DFT results

PET-OMat-S (machine-learned potential) predicts that lithium niobite (LiNbO₂) (1.5 GPa) has a volume of 9.7 Å³/atom. Measurements on LiNbO2 (P63/mmc) at ambient pressure find a volume of 9.66 Å³/atom (diffraction).